DFT results

According to r2SCAN+rVV10, ZnBeTe2 (Pna21) has a volume of 25.1 Å³ per atom.
At the r2SCAN level, orthorhombic Pt$_2$CaSi (Cmcm, orthorhombic) shows a volume of 17.8 Å³ per atom.
At the r2SCAN level, orthorhombic WAg$_2$CaS$_4$ (Pca2$_1$, orthorhombic) shows a volume of 21.4 Å³ per atom.
According to r2SCAN+rVV10, monoclinic CoBTe$_3$ (P2$_1$, monoclinic) has a volume of 22.9 Å³ per atom.
According to r2SCAN, monoclinic ordered Sn$_{0.8}$Si$_{0.2}$ (C2/c, monoclinic) has a volume of 32.0 Å³ per atom.
According to r2SCAN+rVV10, orthorhombic Cr$_2$Te$_2$S (Pbcn, orthorhombic) has a volume of 21.6 Å³ per atom.
At the r2SCAN level, hexagonal Al$_3$RuTh$_2$ (P6$_3$/mmc, hexagonal) shows a volume of 20.3 Å³ per atom.
At the r2SCAN+rVV10 level, monoclinic Pt$_3$Ag$_2$S$_4$ (P2$_1$/c, monoclinic) shows a volume of 18.1 Å³ per atom.
According to r2SCAN, CaSi2Sb (P21) has a volume of 25.7 Å³ per atom.
According to r2SCAN, triclinic MoZn$_4$N$_4$ (P1, triclinic) has a volume of 12.6 Å³ per atom.
In the lab, IrLaSi (P213) shows a volume of 21.47 Å³/atom (diffraction). According to r2SCAN, cubic IrLaSi (P2$_1$3, cubic) has a volume of 21.9 Å³ per atom.
According to r2SCAN, monoclinic TiCa$_3$O$_5$ (P2$_1$/c, monoclinic) (spin-unpolarized) has a volume of 12.9 Å³ per atom.